Task: estimate the sX-LDA result for CsMg3ZnBiAs2 in Pmm2, #25.
Answer: calculated band gap 0.74 eV

Q: What does LDA give for trigonal K2GeF6 (+2.4% biaxial strain in the (0001) plane, other dimensions held)?
A: The calculated band gap is 5.71 eV.

Task: estimate the HSE06 result for Sr3NiN2O in P4/mmm, #123 (-0.75% biaxial strain in the (001) plane).
Answer: calculated band gap 2.50 eV

Q: What does HSE06 give for RbCrSe2O8 in P-3, #147 (spins 120° spiral)?
A: The calculated band gap is 4.69 eV.

Q: What does HSE06 give for CaPd3B in Pm-3m, #221?
A: The calculated band gap is 0.00 eV.

Task: estimate the GLLB-SC result for M'-YTaO4 in P2/c, #13 (+3.6% shear strain between [100] and [010]).
Answer: calculated band gap 6.84 eV
Experiment gives YTaO4 (P2/c) an optical gap of 5.1 eV (at an unstated temperature, from absorption and luminescence, on a powder).

Task: estimate the r2SCAN result for Hg3Zn3Se4Te2 in Cm, #8.
Answer: calculated band gap 0.29 eV

Task: estimate the PBEsol result for PtGa in Pm-3m, #221 (on the lattice of PtAl).
Answer: calculated band gap 0.00 eV
When unstrained PtGa (B20, P213) is measured, the band gap is 0 eV (a metal, no gap).

Q: What does HSE06 give for SrScS2 in R-3m, #166 (on the lattice of CaScS2)?
A: The calculated band gap is 0.00 eV.

Q: What does r2SCAN+D4 give for C6H10O3 in P32 (at 8 GPa)?
A: The calculated band gap is 4.80 eV.

Q: What does HSE06 give for SrPbSn2O6 in I-42m, #121 (-1.5% biaxial strain in the (100) plane)?
A: The calculated band gap is 3.14 eV.

Q: What does PBEsol give for NiPt2 in Cmmm, #65?
A: The calculated band gap is 0.00 eV.

Task: estimate the DD-RSH-CAM result for AlSeF in P-1, #2.
Answer: calculated band gap 5.00 eV

Q: What does SCAN give for Rb2ReCl6 in Fm-3m (on the lattice of K2ReCl6)?
A: The calculated band gap is 1.65 eV.

Task: estimate the HSE06 result for Sr2InBi5 in I4/mmm, #139 (started as Fmmm).
Answer: calculated band gap 0.00 eV

Q: What does HSE06+D3(BJ) give for C12H16CdN2O8 in C2/m, #12 (at 6 GPa)?
A: The calculated band gap is 4.35 eV.